Computed values

| compound | space group | case | experiment | theory | atomic volume [Å³/atom] |
|---|---|---|---|---|---|
| Se | P3221 | at 4.5 GPa | Se (P21/c) at ambient pressure: volume 30.28 Å³/atom (diffraction) | SevenNet-0 (machine-learned potential) | 24.7 |
| VSiCSn | P3m1 | - | - | PET-OMat-S (machine-learned potential) | 17.8 |
| calcite-type NaNO<sub>3</sub> | - | - | volume 12.48 Å³/atom (293 K, diffraction) | DFT (PBEsol) | 12.5 |
| Ga2AlN3 | Cm | - | - | MACE-MPA-0 (machine-learned potential) | 11.4 |
| 1T-TiSe2 | P-3m1 | - | volume 21.60 Å³/atom (diffraction) | rev-vdW-DF2 | 21.4 |
| AlNi | P2<sub>1</sub>3 | - | AlNi (Pm-3m): volume 11.96 Å³/atom (diffraction) | r2SCAN meta-GGA | 12.0 |
| ordered PbS<sub>0.5</sub>Se<sub>0.25</sub>Te<sub>0.25</sub> | Cmmm | - | - | DFT (PBEsol) | 28.4 |
| TiSiC<sub>2</sub> | P3m1 | - | - | SevenNet-l3i5 (machine-learned potential) | 11.9 |
| LaCo2GeSi | I4mm | -2.25% biaxial strain in the (110) plane | - | DFT (PBEsol) | 15.9 |
| GeI<sub>2</sub> | P4<sub>2</sub>/mnm | - | GeI2 (P-6m2): volume 32.94 Å³/atom (diffraction) | PET-OMAD-S (machine-learned potential) | 35.6 |
| MoReO<sub>6</sub> | P4/mmm | +2% equibiaxial strain in (001) | - | PET-MAD-S 1.6 (machine-learned potential) | 13.9 |
| orthorhombic perovskite TiBaO<sub>3</sub> | - | -1.5% equibiaxial strain in (010) | unstrained TiBaO3 (Amm2): volume 12.87 Å³/atom (diffraction) | PET-OMat-S+D3(BJ) (machine-learned potential) | 12.8 |
| ordered Sc<sub>0.75</sub>In<sub>0.25</sub>N | P2<sub>1</sub>/m | uniaxial [100] strain of -0.75% | - | r2SCAN meta-GGA | 11.7 |
| 6H-SiC | P63mc | - | volume 10.36 Å³/atom (6-layer polytype, diffraction) | DFT (PBEsol) | 10.3 |
| PtIr | Pm-3m | - | - | DFT (PBE) | 15.4 |
| Ni<sub>3</sub>IrSi<sub>8</sub> | R-3m | +1.2% equibiaxial strain in (0001) | - | GFN1-xTB (tight binding) | 15.5 |